Computed values

Compound, Space group, Case, Method, Remark, Result, experiment
Rh3Sn, I4/mmm, biaxially strained by -3% in the (100) plane, LDA, -, density of states N(E) averaged over approximately E_F ± 0.2 eV 1.341 states/eV per atom; ⟨v_F⟩ 1.996 10⁵ m/s, -
SnGe2STe2, P3m1, at p = 2 GPa, PET-OMAD-S (machine-learned potential), -, cell volume per atom 24 A^3/atom, -
Ca2AuZn3, Cm, -, PBEsol, -, bulk resistivity at room temperature 27 micro-ohm cm, -
PbGaAlSe4, P4/nbm, -, B3LYP, -, Hill-averaged shear modulus G_H 14.17 GPa; Hill Young's modulus E_H 36.68 GPa; C11 38.12 GPa; C12 27.36 GPa; C13 14.48 GPa; C33 84.84 GPa, -
SnSiGe3O9, C2, -, r²SCAN, -, theoretical density 4.902 g/cm³; average distance from each atom to its closest neighbor 1.778 Å; cell length a 7.306 Å; lattice constant b 11.37 Å; lattice parameter c 4.544 Å; angle between the a and c axes of the conventional cell 114.1 °, -
La3Ga2, I4/mmm, biaxially strained by +3% in the (001) plane, HSEsol, doubtful, total energy per atom referenced to zero strain 6.214 meV per atom, -
Ge3N2O3, Cmcm, -, PBEsol, -, Hill-averaged shear modulus G_H 92.25 GPa; Hill Young's modulus E_H 237.2 GPa; Poisson's ratio ν_H in the Hill approximation 0.286; aggregate compressional wave velocity V_P 7.357 km/s; polycrystalline shear wave velocity 4.029 km/s, -
Cu2SiO4, I-42d, -, HSE06, -, cell volume per atom 11 A^3/atom, -
silicon(IV) oxide (SiO2), P6_322, -, HSE06, without LO-TO splitting, highest phonon wavenumber at q = 0 (without LO–TO splitting) 1270 cm^-1, "SiO2 (rutile (stishovite), P42/mnm): highest zone-centre phonon = 967 cm⁻¹ (Raman scattering)"
In3Al2P2Sb3, R3m, -, PBEsol0, -, theoretical smallest valence-to-conduction band gap at the same k-point 1.005 eV, -
ordered Cd0.5Hg0.5S, C2, -, HSE06, -, theoretical smallest valence-to-conduction band gap at the same k-point 1.717 eV, -
Cs2SnHgBr6, R-3, biaxially strained by +3.6% in the (0001) plane, HISS, -, theoretical smallest valence-to-conduction band gap at the same k-point 2.088 eV, -
LaTi2PdAu, I4mm, at the lattice parameters of LaTi2PdRh, vdW-DF-cx, -, theoretical bandgap 0.0 eV, -
ordered MgSe0.5S0.5, P4/mmm, superlattice period 3 + 3, MS-PBEl, -, cell volume per atom 19 A^3/atom, -
PtCoO2, R-3m, -, PBEsol, doubtful: two programs disagree under PBEsol, c-axis Drude plasma frequency 0.133 eV; ρ × λ parallel to the c axis 14480 10⁻¹⁶ Ω m², -
SnGeSi4, P3m1, at p = 2 GPa, r2SCAN+rVV10, -, cell volume per atom 22 A^3/atom, -
barium triselenide (BaSe3), P-42_1m, at p = 1 GPa, HSE06, -, theoretical smallest valence-to-conduction band gap at the same k-point 2.030 eV, "BaSe3 (P-421m) at ambient pressure: smallest direct gap = 1.7 eV (powder, optical absorption edge)"
YScCu2Ge2, P3m1, on the lattice of YScAu2Ge2, BEEF-vdW, -, theoretical bandgap 0.0 eV, -
Sc2NiPtSb2, P-4m2, -, r²SCAN, -, polycrystalline shear wave velocity 2.827 km/s; Debye temperature derived from elastic moduli 344.1 K, -
Ti2Au3, P4/nmm, -, r²SCAN, -, cell volume per atom 17 A^3/atom, -
CrB-type nickel monoboride, -, [100]–[010] shear strain: +4.5%, MVS, -, density of states N(E) averaged over approximately E_F ± 0.2 eV 0.285 states/eV per atom; ⟨v_F⟩ 4.635 10⁵ m/s, -
Ru4Al3Ge, Pmmm, -, HISS+SOC, -, cell volume per atom 13 A^3/atom, -
Ba3GaO, Pm-3m, -, LDA, -, incompressibility 41 GPa, -
luzonite-type In0.25Ga0.75N, -, [110] axis strained uniaxially by +2%, r2SCAN+rVV10, -, theoretical smallest valence-to-conduction band gap at the same k-point 1.200 eV, "In0.25Ga0.75N (alloy, P63mc): band gap = 2.55 eV (film, 105 nm, 295 K, optical transmission)"